DFT results

[MACE-MPA-0 (machine-learned potential)] A15 Nb3Sn (space group Pm-3n), +1.6% uniaxial strain along [001]: mean atomic volume = 19.2 A^3/atom; vs experiment: unstrained Nb3Sn (Pm-3n): volume 18.64 Å³/atom (diffraction)
[PBEsol] Mg2RhIn (space group Cmcm), +2.4% shear strain between [001] and [010]: mean density of states in a window of roughly ±0.2 eV centred on EF = 0.431 states/eV per atom, strain energy per atom = 1.388 meV per atom, stress in shear = 1.007 GPa
[rev-vdW-DF2] AlB2-type NbB2: c13 = 193.2 GPa, c33 = 422.9 GPa, c44 = 217.5 GPa, Poisson's ratio from the Hill-averaged bulk and shear moduli = 0.218, longitudinal sound speed in the polycrystalline material = 9.012 km/s, transverse wave speed cT in a polycrystalline solid = 5.415 km/s
[PET-OMat-S (machine-learned potential)] Gd4SnPTe2 (space group Imma), C2/m order with 62% unlike pairs: transverse wave speed cT in a polycrystalline solid = 2.018 km/s, Debye temperature from elastic constants = 217.3 K
[SevenNet-0 (machine-learned potential)] CsCl-type RhIn, +0.5% biaxial strain in the (110) plane: mean atomic volume = 17.1 A^3/atom; vs experiment: unstrained RhIn (Pm-3m): volume 16.32 Å³/atom (diffraction)
[r²SCAN0] CrNiF6 (space group R-3), -2% biaxial strain in the (0001) plane: theoretical E_gap = 3.69 eV
[BLYP] MgIn2GeN4 (space group Pmm2), on the lattice of MgIn2SnN4: mean density of states in a window of roughly ±0.2 eV centred on EF = 0.091 states/eV per atom
[SevenNet-0 (machine-learned potential)] Fe9Co2Pd (space group P4/mmm): bulk modulus = 240 GPa
[r2SCAN] Ca3MgS4 (space group Cmmm): strong-absorption onset (α = 10 μm⁻¹) = 4.031 eV, reflectance (589 nm) = 16.05 %, RI at 589 nm = 2.337, absorption index k at 589 nm = 0.000, RI at 193 nm = 2.692, absorption index k at 193 nm = 1.376
[HSE06] ordered Si0.5Ge0.5O2 (space group I-4): enthalpy of formation = -2.35 eV atom⁻¹
[HSE06] SrO2 (space group I4/mmm), at 9 GPa: theoretical E_gap = 4.53 eV
[PET-OMat-S (machine-learned potential)] PuAl3 (space group Pm-3m): enthalpy of formation = -0.32 eV atom⁻¹; vs experiment: PuAl3 (9-layer polytype, R-3m): formation enthalpy -180.7 kJ/mol (solution calorimetry)
[PBEsol] Sr2Se3 (space group P-1): mean atomic volume = 29.0 A^3/atom
[HSE06] KMg4PAs2 (space group P4/mmm): theoretical direct gap Eg,dir = 2.009 eV, direction-averaged hole mass mh (harmonic mean) = 0.612 m₀
[SOGGA11] La4Ti3O12 (space group R-3), at 6 GPa: theoretical E_gap = 3.14 eV; vs experiment: La4Ti3O12 (R-3) at ambient pressure: band gap 3.95 eV (powder, diffuse reflectance onset)
[PBEsol+DMFT] NiAuIn (space group Imma), +0.8% uniaxial strain along [010]: max. long-lived d moment (PM state) = 0.066 Bohr magnetons, largest instantaneous d-electron local moment = 0.980 Bohr magnetons, quasiparticle mass renormalisation = 1.310
[HSE06+D3(BJ)] Hf2Sn3S4Se6 (space group P3m1), -1.5% biaxial strain in the (0001) plane: theoretical direct gap Eg,dir = 1.668 eV
[SCAN] Fe2PtPd4Ni5 (space group Pm): net magnetic moment μ = 0.99 μB/atom
[PBEsol] NaGaAsH (space group P6_3mc): mean atomic volume = 18.4 A^3/atom
[TM] TiAu2 (space group I4/mmm), +3.6% shear strain between [100] and [001]: mean density of states in a window of roughly ±0.2 eV centred on EF = 0.503 states/eV per atom, mean Fermi speed = 2.667 10⁵ m/s, degree of spin polarisation around EF = 40.96 %, max. atomic spin moment ms = 0.313 Bohr magnetons, strain energy per atom = 5.836 meV per atom, stress in shear = 3.157 GPa
[HSE06+D3] dimorphite (As4S3) (space group Pnma), +1% biaxial strain in the (001) plane: distance from S to its farthest first-shell neighbor = 2.235 angstrom, (001) out-of-plane strain = -0.984 %
[PET-OMat-S (machine-learned potential)] MgCd2Zn3Te6 (space group Cm), -2.25% biaxial strain in the (010) plane: strain energy per atom = 7.163 meV per atom, average in-plane normal stress (+ tensile, − compressive) = -1.589 GPa
[SCAN] AuSbAs (space group P2_13), at 4 GPa (remark: doubtful): RI at 589 nm = 4.005, absorption index k at 589 nm = 3.703
[r2SCAN] Pb4GeSe5 (space group I4): theoretical E_gap = 0.84 eV; vs experiment: Pb4GeSe5 (alloy, Fm-3m): band gap 0.35 eV (300 K)
[MACE-MPA-0 (machine-learned potential)] Co2Pd6Ni (space group Fmmm), -0.75% biaxial strain in the (001) plane: mean atomic volume = 14.0 A^3/atom
[r2SCAN] Bi2InO4F (space group C2/m), +0.8% biaxial strain in the (001) plane: mean atomic volume = 14.2 A^3/atom
[HSE06] SrInAlS4 (space group P4/nbm): mean atomic volume = 25.6 A^3/atom
[PBEsol] LaMg2Si2 (space group P-3m1): bulk modulus = 59 GPa
[PBEsol] Be3HgTe4 (space group P-43m): c44 = 35.15 GPa, Poisson's ratio from the Hill-averaged bulk and shear moduli = 0.281, longitudinal sound speed in the polycrystalline material = 3.889 km/s, transverse wave speed cT in a polycrystalline solid = 2.147 km/s, Debye temperature from elastic constants = 243.9 K
[SevenNet-0 (machine-learned potential)] ZrCuSi (space group P6_3/mmc): c44 = 51.46 GPa, Poisson's ratio from the Hill-averaged bulk and shear moduli = 0.341, longitudinal sound speed in the polycrystalline material = 5.398 km/s, transverse wave speed cT in a polycrystalline solid = 2.650 km/s, Debye temperature from elastic constants = 350.9 K
[r2SCAN] Bi2SbS4 (space group Imma): crystallographic density Dx = 5.960 g/cm^3, mean distance to the closest neighbouring atom = 2.805 angstrom, lattice parameter a = 7.906 angstrom, b lattice parameter = 11.14 angstrom, c = 8.453 angstrom, average S-site bond length (first coordination sphere) = 2.847 angstrom
[LDA] Ba3Pb5O8 (space group I4mm) (remark: doubtful: it relaxed to a cell whose proportions differ from the given one's by over 8%): enthalpy of formation = -1.92 eV atom⁻¹